{"formula": "GeSi4C2", "sg": "R3m", "case": "+1.5% biaxial strain in the (0001) plane, other dimensions held", "xc": "r2SCAN", "theoretical energy gap [eV]": 0.0}
{"formula": "ZrTiO4", "sg": "I41md", "case": "at 12 GPa", "xc": "PBEsol", "harmonic mean of the directional hole effective masses [m₀]": 1.877}
{"formula": "HfCo₂Sn", "sg": "Pm3̄m, cubic", "xc": "PBEsol", "remark": "doubtful", "density of states N(E) averaged over approximately EF ± 0.4 eV [states/eV per atom]": 0.746}
{"formula": "La₂MnIr₂", "sg": "C2/m, monoclinic", "xc": "PET-OMat-S (machine-learned potential)", "average volume per atom [Å³ per atom]": 22}
{"formula": "Fe₆BSi₂", "sg": "P6̄2m, hexagonal", "xc": "PBEsol", "softest optical mode frequency at q = 0 (negative if unstable) [1/cm]": 114.2}
{"formula": "AgCuSe₆", "sg": "C2/m, monoclinic", "case": "+2% biaxial strain in the (100) plane", "xc": "r2SCAN-L", "density of states N(E) averaged over approximately EF ± 0.2 eV [states/eV per atom]": 0.344}
{"formula": "Zn2CdO3", "sg": "Cmc21", "xc": "HSE06", "unit-cell parameter a [Å]": 10.14, "lattice constant b [Å]": 5.843, "c-axis length [Å]": 5.352, "density [g/cm³]": 6.099, "⟨dNN⟩ [Å]": 2.013}
{"formula": "Ca₂N₂I", "sg": "C2/c, monoclinic", "xc": "mBEEF", "density of states N(E) averaged over approximately EF ± 0.2 eV [states/eV per atom]": 0.404}
{"formula": "C₈H₂Cl₄O₄", "sg": "C2/m, monoclinic", "case": "at 6 GPa", "xc": "rVV10", "average electron effective mass [m₀]": 2.06}
{"formula": "TiSn₂", "sg": "Fddd, orthorhombic", "xc": "r2SCAN", "density [g/cm³]": 7.038, "⟨dNN⟩ [Å]": 2.863, "unit-cell parameter a [Å]": 5.679, "lattice constant b [Å]": 9.820, "c-axis length [Å]": 19.31, "mean distance between the titanium site and the 10 closest atoms [Å]": 2.895}
{"formula": "Ca2Zn3S3Te2", "sg": "R3m", "xc": "r2SCAN", "theoretical energy gap [eV]": 1.1}
{"formula": "Ag₂Cu₃", "sg": "I4/mmm, tetragonal", "xc": "PET-MAD-S 1.6 (machine-learned potential)", "C44 [GPa]": 69.83, "νH": 0.327, "aggregate compressional wave velocity VP [km s⁻¹]": 4.229, "shear sound speed (polycrystalline) [km s⁻¹]": 2.143, "Debye temperature from elastic wave velocities [K]": 297.9}
{"formula": "HgInGa₄Se₈", "sg": "P4̄2m, tetragonal", "case": "+1% biaxial strain in the (001) plane", "xc": "r2SCAN", "(001) out-of-plane strain [%]": -1.316}
{"formula": "BaCa₂Sn₄", "sg": "Immm, orthorhombic", "xc": "r2SCAN", "Debye temperature from elastic wave velocities [K]": 207.4}
{"formula": "B-Ta₂O₅", "case": "-1% biaxial strain in the (100) plane", "xc": "BEEF-vdW", "harmonic mean of the directional hole effective masses [m₀]": 3.999}
{"formula": "CsMg₂Cd₂As₃", "sg": "P4mm, tetragonal", "xc": "HSE06", "theoretical minimum direct band gap [eV]": 1.669, "shear modulus (VRH average) [GPa]": 16.86, "VRH Young's modulus [GPa]": 42.13, "ΔE (vs. P4̄m2 phase) [meV per atom]": 6.41, "νH": 0.250, "aggregate compressional wave velocity VP [km s⁻¹]": 3.268}
{"formula": "Cs₂NiTeO₆", "sg": "P3̄m1, trigonal", "case": "at 16 GPa", "xc": "HSE06", "theoretical energy gap [eV]": 3.2}
{"formula": "FeRhF₅", "sg": "C2/c, monoclinic", "xc": "r2SCAN", "net spin moment [μB/atom]": 0.0}
{"formula": "ordered PbS₀.₂₅Se₀.₂₅Te₀.₅", "sg": "Imma, orthorhombic", "case": "Imma order with 46% unlike pairs", "xc": "PBEsol", "ΔE vs. Cmmm order [meV per atom]": -44.46}
{"formula": "Ni3Ge", "sg": "Fm-3m", "xc": "r2SCAN", "average volume per atom [Å³ per atom]": 11}
{"formula": "Ag₅Al₃", "sg": "P3m1, trigonal", "xc": "r2SCAN", "remark": "doubtful", "density of states N(E) averaged over approximately EF ± 0.2 eV [states/eV per atom]": 0.255}
{"formula": "VS2", "sg": "R-3m", "xc": "r2SCAN+rVV10", "remark": "not the ground state; doubtful", "density of states N(E) averaged over approximately EF ± 0.2 eV [states/eV per atom]": 0.714, "⟨vF⟩ [10⁵ m/s]": 3.104}
{"formula": "ordered In₀.₈₇₅Ga₀.₁₂₅Se₀.₅S₀.₅", "sg": "P3m1, trigonal", "case": "+1.5% biaxial strain in the (0001) plane", "xc": "rev-vdW-DF2", "average volume per atom [Å³ per atom]": 28}
{"formula": "SrRuS₃", "sg": "Pnma, orthorhombic", "xc": "MACE-MPA-0 (machine-learned potential)", "remark": "without LO-TO splitting", "highest-frequency Γ mode without LO–TO splitting [1/cm]": 334}
{"formula": "V₃PbC", "sg": "Cmcm, orthorhombic", "case": "at 8 GPa", "xc": "r2SCAN", "average volume per atom [Å³ per atom]": 14}
{"formula": "Zr₂RhCu₃Al₂", "sg": "P3m1, trigonal", "xc": "PET-OMat-S (machine-learned potential)", "C44 [GPa]": 50.82, "νH": 0.319, "aggregate compressional wave velocity VP [km s⁻¹]": 5.434, "shear sound speed (polycrystalline) [km s⁻¹]": 2.804, "Debye temperature from elastic wave velocities [K]": 371.9}
{"formula": "ordered Cd₀.₂Zn₀.₈S₀.₄Se₀.₆", "sg": "Imm2, orthorhombic", "xc": "PBEsol", "harmonic mean of the directional hole effective masses [m₀]": 0.274, "shear modulus (VRH average) [GPa]": 26.85, "VRH Young's modulus [GPa]": 71.03, "νH": 0.323, "aggregate compressional wave velocity VP [km s⁻¹]": 4.499}
{"formula": "TiSe₂", "sg": "C2/m, monoclinic", "xc": "HSE06", "average volume per atom [Å³ per atom]": 25, "experiment": "TiSe2 (P-3m1): volume 21.80 Å³/atom (diffraction)"}
{"formula": "ordered GaP₀.₄As₀.₂Sb₀.₄", "sg": "I4̄m2, tetragonal", "case": "on the lattice of In5P2AsSb2", "xc": "r2SCAN", "⟨dNN⟩ [Å]": 2.668, "mean distance between the gallium site and the 4 closest atoms [Å]": 2.689}
{"formula": "Mn₆FeGaO₂", "sg": "Fm3̄m, cubic", "xc": "LDA (VWN)", "net spin moment [μB/atom]": 2.1}
{"formula": "MnPd4CuGa2", "sg": "P4/mmm", "case": "at 1.5 GPa", "xc": "v2-sregTM", "density of states N(E) averaged over approximately EF ± 0.4 eV [states/eV per atom]": 0.390, "highest spin moment of any atom [Bohr magnetons]": 3.797}
{"formula": "FeS", "sg": "P-6m2", "xc": "r2SCAN", "remark": "not the ground state; doubtful", "average volume per atom [Å³ per atom]": 15, "experiment": "FeS (P-62c): volume 15.08 Å³/atom (294 K, diffraction)"}